Simulation summary

Compound	Space group	Theory	Result	experiment
211 MAX phase vanadium aluminum carbide	-	r2SCAN meta-GGA	longitudinal speed of sound 8.66 km/s; transverse speed of sound 5.29 km/s; Debye temperature 763 K	longitudinal speed of sound 7.989 km/s (polycrystal, ultrasonic speeds of sound), transverse speed of sound 4.913 km/s (polycrystal, ultrasonic speeds of sound), Debye temperature 658 K (211 MAX phase, calorimetric)
LiNiPO4	Pnma	r2SCANh	computed least direct gap 4.91 eV	optical gap 5.1 eV (powder, main absorption edge in diffuse reflectance)
chromite (FeCr2O4)	-	HSEsol	formation energy -2.2 eV per atom	formation enthalpy -338.09 kcal/mol (298 K)
NaCrSi2O6	C2/c, No. 15	RPBE	bulk modulus 111 GPa	bulk modulus 134 GPa (with a fitted pressure derivative of 2.0, by high-pressure x-ray diffraction, on a single crystal)